Computed values

With DFT (r2SCAN), we obtain for Cd1 Pb2 Sn1 Te4 (R-3m, rhombohedral) (remark: without LO-TO splitting) an ω_max(Γ) of 129 cm^-1.

Calculations on Co1 La2 Ni1 Rh2 (C2/m, monoclinic) (+1.6% uniaxial strain along [010]) with hybrid DFT (HSE06) (remark: without LO-TO splitting) yield an ω_max(Γ) of 250 cm^-1.

Calculations on Zn5S2Se3 (Imm2) (+2.4% uniaxial strain along [010], other dimensions held) with DFT (r2SCAN) (remark: without LO-TO splitting) yield an ω_max(Γ) of 312 cm^-1.

With DFT-PBEsol, we obtain for GeSiO4 (Cmmm) (-2% biaxial strain in the (001) plane) (remark: without LO-TO splitting) an ω_max(Γ) of 914 cm^-1.

With DFT-PBEsol, we obtain for Ag1 Al1 Y1 (P63/mmc, hexagonal) (remark: without LO-TO splitting) an ω_max(Γ) of 284 cm^-1.

Calculations on Cl6 Ir1 Li1 Rb2 (I4/m, tetragonal) with DFT-PBEsol (remark: without LO-TO splitting) yield an ω_max(Γ) of 339 cm^-1.

In the lab, NiSi (Pnma) shows a highest zone-centre phonon of 398 cm⁻¹ (film, Raman scattering at room temperature). With DFT-PBEsol, we obtain for MnP-type nickel monosilicide (+2% uniaxial strain along [100], other dimensions held) (remark: without LO-TO splitting) an ω_max(Γ) of 402 cm^-1.

With hybrid DFT (HSE06), we obtain for Rb2HfCl2I4 (C2/m) (+1% uniaxial strain along [100], other dimensions held) (remark: without LO-TO splitting) an ω_max(Γ) of 287 cm^-1.

With PBEsol+SOC, we obtain for As1 Cu1 In2 Se2 (I-4m2, tetragonal) (-3% biaxial strain in the (001) plane) (remark: without LO-TO splitting) an ω_max(Γ) of 231 cm^-1.

With PET-OMat-S (machine-learned potential), we obtain for In4B2As3Sb3 (P3m1) (on the lattice of Ga4B2As3Sb3) (remark: without LO-TO splitting) an ω_max(Γ) of 626 cm^-1.

With PET-OMat-S (machine-learned potential), we obtain for Al2 Cu1 Ta3 (P2/m, monoclinic) (remark: without LO-TO splitting) an ω_max(Γ) of 335 cm^-1.

Calculations on Ag2 In1 Sr1 (F-43m, cubic) with hybrid DFT (HSE06) (remark: without LO-TO splitting) yield an ω_max(Γ) of 150 cm^-1.